Relaxed structures from a DFT study of Ta on Be's site in BeO (P63mc)

They can include metastable forms and reference structures, such as a clean host or a free molecule. Learned potentials proposed many of the starting structures, and made any amorphous part.

A periodic cell (Be51O52Ta, charge -1), relaxed in DD-RSH-CAM with forces of up to 0.21 eV/Å left:
104
Lattice="6.7271 6.991 0 -2.6908 9.3213 0 4.0363 2.3303 8.741" pbc="T T T"
Be 5.308 6.145 0.005
Be 0.017 6.219 0.009
Be 2.719 6.253 0.008
Be -1.294 8.475 0
Be 3.979 8.523 0.007
Be 0.067 10.826 0.005
Be 2.721 10.871 0.001
Be 1.319 13.166 0.01
Be 3.996 13.26 0.003
Be 1.409 4.043 0.087
Be 5.326 11.052 0.083
O -1.35 8.543 1.645
O 0.007 10.862 1.645
O 2.695 10.873 1.648
O 1.375 3.929 1.702
O 4.035 3.874 1.662
O 0.005 6.222 1.665
O 2.709 6.23 1.671
O 5.372 6.216 1.656
O 1.343 8.543 1.654
O 4.03 8.552 1.65
O 5.354 10.925 1.699
O 4.024 13.228 1.657
O 6.724 8.605 1.776
Be 2.689 3.096 2.194
Be 4.039 5.431 2.214
Be 1.36 5.466 2.218
Be -0.004 7.777 2.192
Be 2.698 7.775 2.197
Be 5.401 7.799 2.179
Be -1.375 10.121 2.171
Be 1.346 10.092 2.182
Be 4.039 10.102 2.192
Be 6.725 10.121 2.208
Be 2.694 12.425 2.186
Be 5.379 12.459 2.21
Be 4.026 14.777 2.186
O 2.668 3.072 3.814
O 1.357 5.455 3.849
O 8.061 7.742 3.832
O -0.004 7.766 3.84
O 2.695 7.773 3.838
O 5.371 7.762 3.843
O 1.346 10.082 3.818
O 4.049 10.083 3.829
O 2.717 12.399 3.808
O 5.395 12.439 3.841
O 4.028 14.758 3.829
O 4.037 5.407 3.868
O 6.721 10.121 3.854
Be 4.036 3.799 4.393
Be 1.342 3.889 4.355
Be 2.708 6.217 4.392
Be 5.372 6.213 4.387
Be 1.34 8.539 4.37
Be 4.045 8.536 4.377
Be 6.726 8.546 4.354
Be -0.018 10.836 4.357
Be 2.699 10.841 4.356
Be 5.383 10.879 4.373
Be 4.043 13.205 4.351
Be 6.739 13.208 4.388
Be 5.365 15.524 4.38
O 4.036 3.48 5.92
O 2.685 6.289 6.014
O 5.401 6.277 6.015
O 1.323 8.538 6.013
O 4.053 8.533 6.029
O 6.739 8.559 6.014
O 2.73 10.758 5.977
O 5.381 10.873 6.021
O 8.052 10.881 5.973
O 4.068 13.188 5.97
O 6.752 13.196 6.029
O 5.349 15.489 6.028
O 6.672 17.751 5.977
Be 9.334 10.006 6.463
Be 1.329 10.088 6.523
Be 6.729 10.109 6.544
Be 2.774 12.333 6.461
Be 5.409 12.426 6.548
Be 8.047 7.711 6.551
Be 2.669 7.812 6.561
Be 5.414 7.802 6.562
Be 4.053 10.066 6.557
Be 8.155 12.412 6.568
Be 3.962 14.716 6.568
Be 6.712 14.743 6.553
Be 4.041 5.705 6.739
O 9.091 9.873 8.081
O 3.013 12.201 8.075
Ta 4.038 4.017 8.198
O 6.683 5.404 8.232
O 8.029 7.684 8.217
O 2.619 7.893 8.218
O 5.455 7.869 8.223
O 4.071 10.044 8.214
O 6.688 10.125 8.206
O 5.457 12.43 8.206
O 8.129 12.436 8.226
O 6.715 14.755 8.213
O 8.047 17.122 8.194
O 4.038 6.022 8.303
Be 5.378 10.87 8.738

A periodic cell (Be51O52Ta, net moment 1 μB), relaxed in DD-RSH-CAM with forces of up to 0.18 eV/Å left:
104
Lattice="6.7271 6.991 0 -2.6908 9.3213 0 4.0363 2.3303 8.741" pbc="T T T"
Be 5.296 6.145 0.019
Be 0.012 6.217 0.006
Be 2.698 6.239 0.006
Be -1.282 8.477 0.014
Be 1.332 8.54 0
Be 3.921 8.536 0.01
Be 0.127 10.848 0.01
Be 2.734 10.884 0.007
Be 1.327 13.176 0.01
Be 4.008 13.256 0.006
Be 1.388 4.016 0.054
Be 5.348 11.024 0.052
O 4.027 8.549 1.648
O 0.01 10.869 1.648
O 1.362 3.908 1.68
O 4.033 3.876 1.661
O 0.004 6.218 1.659
O 2.698 6.226 1.663
O 5.364 6.214 1.658
O -1.341 8.542 1.65
O 1.343 8.545 1.653
O 2.701 10.879 1.655
O 5.369 10.907 1.675
O 4.027 13.225 1.656
O 6.723 8.576 1.793
Be 2.691 3.103 2.195
Be 4.028 5.431 2.205
Be 1.352 5.454 2.204
Be 0.003 7.769 2.195
Be 2.69 7.77 2.198
Be 5.385 7.777 2.206
Be -1.358 10.102 2.198
Be 1.353 10.092 2.185
Be 4.043 10.102 2.19
Be 6.724 10.114 2.209
Be 2.692 12.431 2.189
Be 5.382 12.449 2.2
Be 4.029 14.772 2.185
O 2.684 3.092 3.839
O 1.349 5.448 3.839
O 0.001 7.766 3.84
O 2.692 7.767 3.842
O 8.074 7.751 3.842
O 1.348 10.086 3.821
O 4.045 10.087 3.831
O 2.7 12.416 3.834
O 5.391 12.435 3.836
O 4.035 14.762 3.828
O 4.034 5.422 3.856
O 5.368 7.757 3.854
O 6.721 10.113 3.855
Be -0.005 10.847 4.35
Be 2.696 10.849 4.345
Be 4.051 13.211 4.347
Be 1.333 3.893 4.354
Be 4.036 3.856 4.382
Be 2.694 6.213 4.379
Be 5.38 6.207 4.378
Be 1.344 8.54 4.37
Be 4.037 8.537 4.378
Be 6.725 8.543 4.36
Be 5.38 10.878 4.37
Be 6.735 13.209 4.376
Be 5.378 15.528 4.374
O 4.037 3.746 6.017
O 2.687 6.231 6.02
O 5.395 6.219 6.021
O 1.335 8.545 6.019
O 4.042 8.529 6.029
O 6.731 8.547 6.018
O 9.393 8.485 5.982
O 2.707 10.813 5.979
O 5.374 10.873 6.02
O 8.044 10.883 5.982
O 4.072 13.201 5.976
O 6.745 13.203 6.024
O 5.37 15.511 6.025
Be 9.311 10.011 6.456
Be 1.337 10.098 6.537
Be 6.71 10.1 6.546
Be 2.798 12.339 6.453
Be 5.411 12.426 6.548
Be 4.038 5.58 6.64
Be 8.052 7.731 6.55
Be 2.676 7.79 6.563
Be 5.398 7.779 6.562
Be 4.047 10.07 6.553
Be 8.097 12.425 6.553
Be 4.021 14.737 6.554
Be 6.725 14.754 6.554
O 9.069 9.914 8.089
O 3.039 12.246 8.084
O 6.7 5.406 8.219
O 4.038 5.91 8.222
O 8.032 7.697 8.211
O 5.432 7.842 8.215
O 2.634 7.869 8.215
O 4.059 10.05 8.207
O 6.663 10.113 8.204
O 5.477 12.433 8.206
O 8.12 12.428 8.218
O 6.725 14.766 8.211
O 8.053 17.148 8.2
Ta 4.036 3.879 8.344

A periodic cell (Be51O52Ta, charge -2, atomic moments summing to 0.7 μB), relaxed in r2SCAN with forces of up to 0.51 eV/Å left:
104
Lattice="6.7271 6.991 0 -2.6908 9.3213 0 4.0363 2.3303 8.741" pbc="T T T"
Be 5.321 6.084 0.019
Be 2.745 6.291 0.003
Be 4.116 8.579 0.007
Be 1.301 13.153 0.006
Be 1.438 4.067 0.089
Be 5.3 11.007 0.084
O -1.356 8.532 1.643
O 1.342 8.545 1.646
O -0.009 10.858 1.64
O 2.676 10.873 1.649
O 1.383 3.932 1.705
O 4.026 3.867 1.665
O 0.004 6.217 1.657
O 2.714 6.237 1.674
O 5.372 6.197 1.67
O 4.039 8.55 1.665
O 6.742 8.594 1.747
O 5.352 10.923 1.71
O 4.016 13.22 1.653
Be 2.684 3.092 2.199
Be 4.032 5.423 2.222
Be 1.358 5.472 2.223
Be -0.004 7.773 2.185
Be 2.702 7.784 2.188
Be 5.406 7.795 2.161
Be -1.372 10.107 2.173
Be 1.34 10.094 2.174
Be 4.033 10.101 2.184
Be 6.727 10.121 2.195
Be 2.687 12.414 2.182
Be 5.374 12.455 2.207
Be 4.025 14.764 2.192
O 2.667 3.072 3.814
O 1.35 5.46 3.848
O 8.056 7.745 3.826
O -0.007 7.778 3.819
O 2.694 7.782 3.828
O 5.378 7.766 3.832
O 1.34 10.084 3.812
O 4.045 10.085 3.828
O 6.721 10.121 3.845
O 2.709 12.393 3.803
O 5.378 12.437 3.827
O 4.024 14.753 3.83
O 4.032 5.4 3.874
Be 4.035 3.795 4.403
Be 1.341 3.903 4.369
Be 2.688 6.228 4.396
Be 5.371 6.217 4.382
Be 1.334 8.536 4.366
Be 4.044 8.539 4.376
Be 6.728 8.556 4.361
Be -0.02 10.836 4.362
Be 2.694 10.835 4.356
Be 5.382 10.886 4.375
Be 4.034 13.198 4.356
Be 6.721 13.215 4.425
Be 5.364 15.523 4.384
O 4.06 3.437 5.923
O 2.709 6.338 5.985
O 5.416 6.302 6.002
O 1.31 8.537 6.001
O 4.057 8.539 6.029
O 6.745 8.579 6.014
O 2.736 10.736 5.979
O 5.382 10.879 6.019
O 8.076 10.855 5.968
O 4.019 13.184 5.973
O 6.615 13.269 5.975
O 5.32 15.512 6.021
O 6.675 17.728 5.971
Be 9.344 9.987 6.502
Be 1.322 10.07 6.524
Be 2.77 12.3 6.461
Be 5.415 12.452 6.53
Be 6.689 14.718 6.535
Be 8.041 7.714 6.559
Be 2.645 7.817 6.565
Be 5.425 7.826 6.563
Be 4.067 10.064 6.561
Be 6.751 10.147 6.561
Be 3.954 14.718 6.558
Be 4.056 5.768 6.714
Be 8.739 12.115 6.811
O 9.117 9.754 8.099
O 2.922 12.193 8.095
Ta 3.959 4.13 8.178
O 6.664 5.399 8.227
O 8.012 7.658 8.224
O 2.607 7.893 8.214
O 5.482 7.903 8.217
O 4.072 10.046 8.215
O 6.722 10.16 8.209
O 5.399 12.435 8.2
O 8.023 12.526 8.242
O 6.682 14.773 8.21
O 8.046 17.082 8.193
O 4.068 6.102 8.315
Be 4.049 8.537 8.738
Be 2.714 10.788 8.734
Be 5.391 10.88 8.725
Be 4.053 13.147 8.732
Be 6.703 13.221 8.706
Be 8.018 15.565 8.734
